At the SevenNet-l3i5+D3(BJ) (machine-learned potential) level, MgCd2HgTe4 in Cm shows a V/N of 35 A^3/atom.
According to DFT-PBE, SrCaZr2O6 in Cmmm has a theoretical density of 4.872 g/cm3, an average nearest-neighbor distance ⟨d_NN⟩ of 2.192 angstrom, a lattice parameter along the a axis of 8.105 angstrom, a unit cell dimension b of 8.174 angstrom, a c-axis lattice parameter of 4.179 angstrom and a shortest interatomic distance involving Zr of 2.090 angstrom.
At the rev-vdW-DF2 level, MnPS3 in C2/m (uniaxially strained by -0.75% along [010]) shows a theoretical minimum direct band gap of 1.027 eV. Experimentally, unstrained MnPS3 (monoclinic, C2/m) has a band gap of 3.0 eV.
According to DFT-PBEsol, HfSiO4 in Fmmm has a V/N of 23 A^3/atom. Experiment gives HfSiO4 (I41/amd) a volume of 10.73 Å³/atom (diffraction).
According to DFT-PBE, cubic PbTiO3 in Pm-3m (started as Pmmm) has a K_0 of 173 GPa. In the lab, PbTiO3 (tetragonal perovskite, P4mm) shows a bulk modulus of 85.7 GPa (X-ray diffraction).
At the DFT-PBEsol level, MgMnSn2H6 in Amm2 (remark: doubtful: it includes the strain energy of another functional's geometry) shows a ΔE_f of 0.3 eV per atom.
According to DFT (LDA), TiAl2 in Fm-3m has a V/N of 19 A^3/atom. In the lab, TiAl2 (Cmmm) shows a volume of 16.09 Å³/atom (diffraction).
According to DFT-PBEsol, Si4C in C2/m (3 GPa) has a theoretical band-gap energy of 0.0 eV. As measured, Si0.8C0.2 (alloy, amorphous) has a band gap of 2.0 eV (film, plasma-deposited from SiH4 and C2H4).
At the DFT-PBE level, In2PAs in Cm shows a lattice parameter along the a axis of 22.31 angstrom, a unit cell dimension b of 4.296 angstrom, a c-axis lattice parameter of 7.435 angstrom, a theoretical density of 4.973 g/cm3, an average nearest-neighbor distance ⟨d_NN⟩ of 2.612 angstrom and a lattice angle β of the conventional cell of 109.4 degrees.
At the HSE06@PBE level, MgY2O4 in I4/mmm shows a theoretical band-gap energy of 4.8 eV.
At the DFT-PBE level, Ga4PN3 in P-43m (10 GPa) shows a V/N of 13 A^3/atom.
According to DFT-r2SCAN, ZnSnO3 in R32 has a theoretical minimum direct band gap of 1.973 eV. Measurements on ZnSnO3 (R-3) find an optical gap of 3.7 eV (at an unstated temperature, by optical absorption).
At the DFT-PBEsol level, Fe2PtNi5 in Pmmm (-3.6% biaxial strain in the (100) plane) shows a maximum first-shell bond length around iron of 2.590 angstrom and a strain perpendicular to the (100) plane of 3.970 %.
According to DFT-PBE, Ta4MnS8 in P63/mmc (biaxial ε_∥ = +1.2%, (0001) plane) has a largest atomic spin magnetic moment of 3.920 Bohr magnetons, a strain energy of 3.855 meV per atom and an average in-plane stress (σ_xx + σ_yy)/2 (tensile > 0) of 2.822 GPa. When unstrained Mn0.25TaS2 (alloy) is measured, the ordered moment is 4.2 μB (for Mn, 4.2 K).
At the PBE+U level, V2Ni2AgO8 in P21/c shows a V/N of 12 A^3/atom.
According to DFT-r2SCAN, CuAu-ordered Ga0.5In0.5P in P-4m2 (1.5 GPa) has a lowest zone-center optical phonon frequency (negative if imaginary) of 83.92 1/cm.
According to SevenNet-0 (machine-learned potential), Zn2SSe in P3m1 has a V/N of 22 A^3/atom.
At the DFT (LDA) level, HfPd4AuZn2 in R-3m (remark: doubtful: it includes the strain energy of another functional's geometry) shows a ΔE_f of -0.5 eV per atom.
According to vdW-DF-cx, TaSi3C3Sn in R3m has a V/N of 13 A^3/atom.
At the DFT-r2SCAN level, YLu2ScO6 in R3 (biaxial ε_∥ = +1%, (11-20) plane) (remark: doubtful) shows a hole eff. mass (directional harmonic avg.) of 1.257 m_0.
At the GLLB-SC level, GaAl2N2P in P21 (uniaxially strained by +2% along [100]) shows a m_e* of 0.26 m_0.
According to optB88-vdW, YScInN3 in P-3m1 (ordering with P-3m1 symmetry, 33% of pairs unlike) (remark: doubtful: it includes the strain energy of another functional's geometry) has a ΔE_f of -1.3 eV per atom.
According to DFT (LDA), NaLiY2Se4 in Cm has a theoretical band-gap energy of 1.3 eV.
At the DFT-r2SCAN level, IrCo2Ag in P3m1 shows a total magnetic moment per atom of 1.1 μ_B/atom.